| Formula | Symmetry | System | Functional | Average volume per atom [Å3/atom] | experiment |
|---|---|---|---|---|---|
| Ti<sub>2</sub>AlC MAX phase | - | at 10 GPa | DFT-PBEsol | 12.8 | - |
| ZnTe (zinc telluride) | - | - | PET-OMAD-S (machine-learned potential) | 28.0 | volume = 28.22 Å³/atom (diffraction) |
| BeZnSe2 | R3m | +1% biaxial strain in the (0001) plane | PET-MAD-S 1.6 (machine-learned potential) | 20.2 | - |
| Ga<sub>3</sub>BP<sub>4</sub> | P-43m, cubic | - | PET-OMAD-S (machine-learned potential) | 17.6 | - |
| otavite (CdCO3) | R-3c | - | PET-OMAD-S (machine-learned potential) | 11.4 | volume = 11.39 Å³/atom (diffraction) |
| CsI | Fm-3m | - | DFT-PBEsol | 55.9 | CsI (Pm-3m): volume = 47.62 Å³/atom (diffraction) |
| Nb<sub>2</sub>AlC MAX phase | - | -3% biaxial strain in the (10-10) plane | DFT (r2SCAN) | 14.0 | - |
| Au (gold) | - | - | DFT-PBE | 17.9 | volume = 16.88 Å³/atom (293 K, diffraction) |
| ordered Ga<sub>0.5</sub>Al<sub>0.5</sub>N | P4/mmm, tetragonal | -2.4% biaxial strain in the (001) plane | PET-OMat-S (machine-learned potential) | 8.9 | - |
| zinc-blende GaSb | F-43m | +2% uniaxial strain along [001] | r2SCAN+rVV10 | 28.7 | - |
| tetragonal BaO2 | I4/mmm | +1.2% biaxial strain in the (001) plane | DFT-PBE | 17.5 | unstrained BaO2 (I4/mmm): volume = 16.52 Å³/atom (diffraction) |
| Ti<sub>2</sub>PtAl | P3m1, trigonal | - | PBE+rVV10L | 16.1 | - |
| VNb<sub>2</sub>N<sub>3</sub> | P-6m2, hexagonal | - | DFT-PBE | 10.2 | - |
| Al<sub>3</sub>PSb<sub>2</sub> | I-4m2, tetragonal | - | PET-OMat-S (machine-learned potential) | 26.8 | - |
| InSb (indium(III) antimonide) | - | at 2 GPa | r2SCAN+D3(BJ) | 33.2 | InSb (F-43m) at ambient pressure: volume = 33.85 Å³/atom (diffraction) |
| InP (indium(III) phosphide) | - | -3% uniaxial strain along [001] | SCAN | 25.2 | unstrained InP (F-43m): volume = 25.27 Å³/atom (diffraction) |
| rock-salt lanthanum monosulfide | Fm-3m, cubic | at 1 GPa | DFT-PBEsol | 24.2 | LaS (Fm-3m) at ambient pressure: volume = 25.08 Å³/atom (diffraction) |
| Mg<sub>2</sub>AgAu | P4/mmm, tetragonal | - | DFT-PBEsol | 17.4 | - |
| wurtzite zinc(II) selenide | - | - | DFT (LDA) | 22.2 | volume = 22.39 Å³/atom (diffraction) |
| galena (PbS) | Fm-3m | - | DFT-PBE | 27.1 | volume = 25.91 Å³/atom (150 K, diffraction) |
| rock-salt TiC | Fm-3m | +0.8% biaxial strain in the (110) plane | GFN1-xTB (tight binding) | 9.9 | unstrained TiC (Fm-3m): volume = 10.13 Å³/atom (diffraction) |
| KYS2 | R-3m | -1.5% biaxial strain in the (0001) plane | PW91 | 25.6 | unstrained KYS2 (R-3m): volume = 25.54 Å³/atom (293 K, diffraction) |
| NbMo | P4/nmm | 2 + 2 superlattice | vdW-DF2 | 17.9 | - |
| Ni2TlS2 | I4/mmm | - | PET-OMAD-S (machine-learned potential) | 17.3 | volume = 18.36 Å³/atom (diffraction) |